First-principles data

(101) Sc5Ru4Pt surface (space group P4/mmm, no. 123), 6.2 Å film by PBEsol → surface energy per unit area 2.36 J m⁻²
Be4FeSi (space group F-43m), Mn substituting for Fe, 1 in 8 by MS2 (remark: doubtful: it includes the strain energy of another functional's geometry) → energy of substitution 0.58 eV
NiGaO3, film with its surfaces parallel to the (001) planes, about 9 Å thick ({0001} on the underlying hexagonal axes), with Sc for the outermost Ga by r²SCAN → ionization potential (IP) 6.57 eV
Ca3La2 (space group R-3m, no. 166), neutral Vac_Ca (next to 9 Ca and 3 La), 35-atom cell, Ca-rich by MACE-MPA-0 (machine-learned potential) → formation enthalpy 1.02 eV
HfCu8In3 (space group Cm, no. 8), Sn_In (next to 12 Cu, 3 Hf and 1 In), 1 in 9 by r²SCAN → a 8.595 angstrom, lattice parameter b 4.969 angstrom, c-axis length 8.655 angstrom, mean dopant–neighbour distance over the 16 closest atoms 2.956 angstrom, per-atom volume change ΔV/V0 0.178 %
(001) MoPt6Ni5 surface (space group Immm, no. 71), 17.1 Å film by r²SCAN (remark: doubtful) → E_vac − EF 5.13 eV
(010) MoRuNi surface (space group P21/m, no. 11), 4.2 Å film by HSE06 → calculated band gap 0.00 eV
LaCo2Zn5 (space group Immm, no. 71) by r²SCAN → density of electronic states g(E) within roughly 0.4 eV on either side of the Fermi level 0.613 states/eV per atom
Y4SiAs2Se (space group I-4m2, no. 119), P_As (site 2 of 2), 1 in 8 by r²SCAN → a 5.808 angstrom, c-axis length 11.63 angstrom, mean dopant–neighbour distance over the 6 closest atoms 2.860 angstrom, per-atom volume change ΔV/V0 -0.454 %
Mn2Ta2O7 (space group C2/m, no. 12) by MACE-MPA-0 (machine-learned potential) (remark: not the ground state) → lowest optical phonon frequency at Γ (imaginary shown as negative) 60.11 1/cm
MgO2 (space group Pa-3), Li substituting for Mg, 1 in 16 by TASK → calculated largest spacing between adjacent energy levels near the Fermi level 5.045 eV, calculated energy gap between occupied and unoccupied states 0.000 eV [expt.: MgO2 (Pa-3): optical gap 4.41 eV (nanostructure, UV-Vis absorption)]
(100) RbMgSb surface (space group P4/nmm, no. 129), 12.1 Å film by HSE06 → surface energy per unit area 0.42 J m⁻²
Zr3Ti3GaSb2 (space group P-62m, no. 189) by TM → reflectance R at λ = 589 nm 46.16 %, 589 nm refractive index 2.797, imaginary part of the refractive index at 589 nm 2.523, 193 nm refractive index 2.092, imaginary part of the refractive index at 193 nm 2.513
(101) Fe2CoB2 surface (space group P4/mbm, no. 127), 7.6 Å film by BEEF-vdW → E_vac − EF 4.83 eV
YRu2Ge2 (space group I4/mmm) by HSE06 → calculated band gap 0.00 eV
orthorhombic cesium lead trichloride (space group Pnma, no. 62), neutral Vac_Cl (site 2 of 2), 40-atom cell by r²SCAN → maximum change in position of a host atom 0.326 angstrom
SbSeCl (space group P63mc), sheet, 2 layers by LDA (remark: doubtful) → electron affinity χ 5.91 eV
MgSc5Cu3Ni3 (space group Imm2) by r²SCAN → average volume per atom 16.0 Å³ per atom
ZrSnTe4 (space group Cmc21, no. 36), 2D sheet, 2 layers by HSE06+D3(BJ) → calculated minimum vertical band gap 1.000 eV
(11-20) RuRh2Co surface (space group R-3m, no. 166), 5.3 Å film by PBEsol → E_vac − EF 4.69 eV
Ba6Ag5Ga (space group C2/m), neutral Ba vacancy (14-fold site), 24-atom cell, from the pure elements by PBEsol (remark: doubtful: the cell, or its vacuum, may be too small for this result) → formation enthalpy 0.89 eV
(001) PdAu2Al6 surface (space group Immm, no. 71), 19.0 Å film by optB86b-vdW (remark: doubtful: it includes the strain energy of another functional's geometry) → surface energy per unit area 1.37 J m⁻²
vanadyl trifluoride, neutral Va_O in a sheet, 40-atom cell by PBEsol (remark: doubtful) → electron affinity χ 6.35 eV
LaAu5 (space group P6/mmm), Ta substituting for La, 1 in 6 by SOGGA (remark: doubtful: it includes the strain energy of another functional's geometry) → energy of substitution 4.73 eV
(010) InAl2B2As5 surface (space group Cm, no. 8), 3.8 Å film by HISS → electron affinity χ 3.86 eV
NiAu2 (space group C2/m, no. 12) by r²SCAN → calculated band gap 0.00 eV
(11-20) BaFeO6I surface (space group P312, no. 149), 5.2 Å film by HSE06 (remark: not the ground state; doubtful: the cell isn't fully relaxed) → total magnetic moment per atom 0.11 Bohr magnetons per atom
(11-20) Zr2Pd3NiAl2 surface (space group P3m1, no. 156), 10.5 Å film by r²SCAN → surface energy per unit area 1.88 J m⁻²
(001) Bi2SO6 surface (space group C2/c, no. 15), 7.8 Å film by HISS → calculated minimum vertical band gap 5.374 eV
RuPtO4 (space group P21/c, no. 14), neutral N_i, 24-atom cell, from the pure elements by OFR2 (remark: doubtful: it includes the strain energy of another functional's geometry) → formation enthalpy 3.13 eV
BiTeSe4 (space group P-1, no. 2) by r2SCAN+D3(BJ) → average volume per atom 27.6 Å³ per atom
Nb2W3Mo2 (space group R-3m), neutral W-on-Mo antisite, 28-atom cell by rev-vdW-DF2 → density of electronic states g(E) within roughly 0.4 eV on either side of the Fermi level 0.469 states/eV per atom